DFT results

At the SevenNet-l3i5 (machine-learned potential) level, Ag3Au5 (I4/mmm) (+2% biaxial strain in the (110) plane) shows a volume of 18.2 Å³/atom.
According to GW (G0W0@PBE), marcasite-type FeSe₂ (+2.4% uniaxial deformation along [010], cell otherwise fixed) (remark: doubtful) has a computed smallest direct gap of 0.733 eV.
According to PBE, tetragonal In₄GaAs₂Bi₃ (I-4m2) has an energy of formation of -0.05 eV/atom.
At the r2SCAN level, orthorhombic yttrium scandium aluminum nitride (YScAlN₃) (Imm2) (ε_[001] = +3.6%, uniaxial) shows a hole mass (harmonic mean over directions) of 0.409 m_e, an energy relative to the unstrained cell of 16.10 meV/atom and a uniaxial stress, positive in tension of 12.11 GPa.
According to LDA, orthorhombic Zn-Al compound Zn₅Al₃ (F222) has a volume of 14.5 Å³/atom.
At the HSE06@PBE level, trigonal MoW₃Se₆Te₂ (P3m1) shows a computed band gap of 0.98 eV.
According to r2SCAN, hexagonal potassium manganese oxide (K₆MnO₄) (P6₃mc) ((0001)-layered antiferromagnetic order) has a volume of 18.7 Å³/atom.
In experiments on unstrained RuAl (Pm-3m), the volume is 13.39 Å³/atom (diffraction). At the PBEsol level, B2 RuAl (Pm-3m) (-1.2% uniaxial strain along [110]) shows a volume of 13.3 Å³/atom.
According to PBE, cubic Ti₅SiN₈ (F-43m) (-2% (001) biaxial strain) has a mean electron mass of 0.24 m_e.
According to MEAM (force field), μ-Fe₇Nb₆ (-1% (0001) biaxial strain) has an energy relative to the unstrained cell of 2.118 meV/atom and a mean in-plane stress, positive in tension of -2.388 GPa.
According to PBEsol, orthorhombic titanium cadmium silicide (Ti₂CdSi) (Pmmm) has a lattice constant a of 2.868 Å, a lattice constant b of 3.807 Å, a lattice constant c of 5.857 Å, a density of 6.133 g/cm³, a mean distance to the nearest neighbour of 2.720 Å and a shortest distance from Cd to its first shell of neighbours of 2.868 Å.
According to PBEsol, orthorhombic potassium tantalum vanadium oxide (K₂TaVO₆) (Amm2) (-1.5% (001) biaxial strain) has a lattice constant a of 7.479 Å, a lattice constant b of 5.569 Å, a lattice constant c of 5.789 Å, a density of 5.593 g/cm³, a mean distance to the nearest neighbour of 1.984 Å and a shortest distance from K to its first shell of neighbours of 2.683 Å.
According to PBEsol, orthorhombic manganese nickel silver phosphide (Mn₃Ni₂AgP₃) (Amm2) (+1.6% (001) biaxial strain) has a volume of 12.2 Å³/atom.
According to MACE-MPA-0 (machine-learned potential), Co7PtPd6 (P4/mmm) (remark: without LO-TO splitting) has a top optical phonon of 212 cm-1.
According to GFN1-xTB (tight binding), orthorhombic AlB₃N₃P (Pmm2) (remark: without LO-TO splitting) has a top optical phonon of 1194 cm-1.
According to PBE+U, Gd7Fe4InGe12 (P4/m) has a lattice constant a of 10.53 Å and a lattice constant c of 4.268 Å.
Measurements on La2NiO4 (I4/mmm) find a volume of 13.52 Å³/atom (diffraction). At the PET-OMat-S (machine-learned potential) level, tetragonal lanthanum nickel oxide (La₂NiO₄) (I4/mmm) shows a volume of 14.7 Å³/atom.
According to PBEsol, orthorhombic Ti-Pd-Cu compound Ti₂PdCu (Pmm2) (lattice fixed to that of Ti₂PdAu) has a density of states within about 0.2 eV of the Fermi level of 1.121 states/eV per atom and a mean Fermi velocity of 2.414 10⁵ m/s.
In experiments on MnLaO3 (Pnma), the ordered moment is 3.9 μB (perovskite, for Mn). At the r2SCAN level, orthorhombic perovskite MnLaO₃ shows a largest spin moment on one atom of 3.760 μB.
According to PBEsol+D3, a 2D form of bismuth indium selenide (BiInSe₃) (isotropic in-plane strain of +1.5%) has a computed band gap of 1.02 eV.
At the r2SCAN level, cubic Ac-Zn-Sn compound Ac₂ZnSn (Fm-3m) shows a volume of 32.4 Å³/atom.
According to PBE, CuSr2CBr (P4/mmm) has a density of 4.678 g/cm³, a mean distance to the nearest neighbour of 2.545 Å, a lattice constant a of 5.555 Å, a lattice constant c of 3.805 Å and a mean distance from the Cu site to its 2 nearest neighbours of 1.902 Å.
According to PBEsol, hexagonal Ni₄GeSi (P-6m2) (under 2.5 GPa pressure) has a volume of 10.9 Å³/atom.
According to r2SCAN, orthorhombic sodium chromium vanadium oxide (NaCrVO₅) (Pmn2₁) has a largest spin moment on one atom of 1.220 μB.